Formula  Symmetry  System  Functional  HSE06+G0W0 band gap [eV]  Smallest direct QP gap between same-spin bands from one-shot GW on HSE06 [eV]  Spin splitting of the conduction band edge (HSE06+G0W0) [eV]  Splitting between majority- and minority-spin valence band edges in HSE06-based G0W0 [eV]  lab value
TaVO₄  I4₁md  start: HSE06  G0W0@HSE06  2.96  3.01  0.28  1.93  -
jacobsite (Mn ferrite)  -  start: HSE06  G0W0@HSE06  2.36  2.36  2.07  1.06  MnFe2O4 (Fd-3m): band gap 1.5 eV (nanostructure, 6 nm, diffuse reflectance)
Na₂MnGeO₄  Pc  start: HSE06  G0W0@HSE06  4.86  4.86  0.00  0.00  -
Mn2CrSbO6  R3  start: HSE06  G0W0@HSE06  4.00  4.26  0.00  0.00  -